Within DFT-PBE, LuBiSc2O6 (R32) (on the lattice of TiBiSc2O6) is found to have a ⟨dNN⟩ of 2.116 Å and a mean bond length between the Lu site and its 3 nearest neighbours of 2.141 Å. Within DFT-r2SCAN, tetragonal strontium carbide (I4/mmm) (uniaxial strain ∥ [110]: -1.5%) is found to have a V/N of 18.9 Å3/atom. In experiments on unstrained SrC2 (I4/mmm), the volume is 19.09 Å³/atom (diffraction). Within WC, PdCuSnBi (Pmm2) (cell parameters taken from AuCuSnBi) is found to have a DOS near EF (about ±0.2 eV) of 0.516 states/eV per atom. zinc-blende magnesium telluride was studied in DFT-HSE06, where its calculated smallest direct gap equals 3.191 eV. Experiment gives it a band gap of 3.5 eV (quoted in the Experimental column of Table 1). face-centered cubic nickel (NSP calculation) was studied in DFT-PBE, where its energy with respect to the ferromagnetically initialized state equals 58.73 meV per Ni atom. Within DFT (LDA), TaRuP2 (Pmm2) is found to have a DOS near EF (about ±0.2 eV) of 0.470 states/eV per atom and an average band velocity magnitude at EF of 4.203 10⁵ m/s. Within DFT-PBEsol, Fe7Co5Ni2 (P2/m) (-2% uniaxial strain along [001]) is found to have an a-axis lattice constant of 6.165 Å, a cell length b of 2.830 Å, a cell parameter along the c axis of 8.904 Å, a mass density of 8.711 g/cm³, a ⟨dNN⟩ of 2.403 Å and a minimum first-shell distance around Ni of 2.388 Å. Within DFT (LDA), wurtzite ZnTe (P63mc) is found to have an elastic stiffness constant C33 of 109.3 GPa, an elastic stiffness constant C44 of 21.25 GPa, an isotropic Poisson ratio (VRH) of 0.297, a longitudinal sound velocity vl (polycrystalline) of 3.908 km/s, a transverse sound velocity vt of the polycrystalline aggregate of 2.101 km/s and a Debye temperature from elastic constants of 231.8 K. In experiments on ZnTe (F-43m), the Poisson's ratio is 0.31, the longitudinal speed of sound is 3.8 km/s (298 K) and the Debye temperature is 223 K. Ga2AsBi (P-4m2) was studied in PET-OMat-S (machine-learned potential) (remark: doubtful: the cell is unstable against strain in DFT), where its modulus of rigidity (Hill average) equals 26.32 GPa, its Hill-averaged Young's modulus equals 65.63 GPa, its elastic stiffness constant C11 equals 83.73 GPa, its elastic stiffness constant C12 equals 17.66 GPa, its elastic stiffness constant C13 equals 29.98 GPa and its elastic stiffness constant C33 equals 66.17 GPa. FeCo2NiB4 (Pm) (uniaxial strain ∥ [010]: +2%) was studied in DFT-PBEsol (remark: doubtful: the gap is so narrow that the bands may be crossed or inverted), where its calculated energy band gap equals 0.02 eV. Ti2CoNiGe2 (Pmn21) was studied in PET-OMat-S (machine-learned potential), where its V/N equals 13.9 Å3/atom. In2AlAs2Sb (P3m1) (P = 3 GPa) was studied in DFT (LDA), where its V/N equals 26.5 Å3/atom. Within GW (G0W0@PBE), B3N2As (Cm) (cell parameters taken from B3N2P) is found to have a calculated smallest direct gap of 2.198 eV. Within GW (G0W0@LDA), cubic BTO ((001)-plane biaxial strain: +1.2%) is found to have a calculated energy band gap of 2.98 eV. In the lab, unstrained BaTiO3 (Pm-3m) shows a band gap of 3.41 eV (thermal gap from high-temperature equilibrium conductivity (above 600 C), conductivity minimum vs PO2). HfTiCo3GeSi3 (Pm) (strained +2.25% in shear between [010] and [001]) was studied in DFT-PBE, where its DOS near EF (about ±0.2 eV) equals 0.693 states/eV per atom, its strain energy Es equals 1.412 meV atom⁻¹ and its σ_shear equals 1.479 GPa. Al2Cu (P-3m1) ((11-20) in-plane biaxial strain of +4.5%, no out-of-plane cell relaxation) was studied in PET-OMat-S (machine-learned potential), where its strain energy Es equals 40.69 meV atom⁻¹ and its average in-plane stress (tensile positive) equals 8.728 GPa.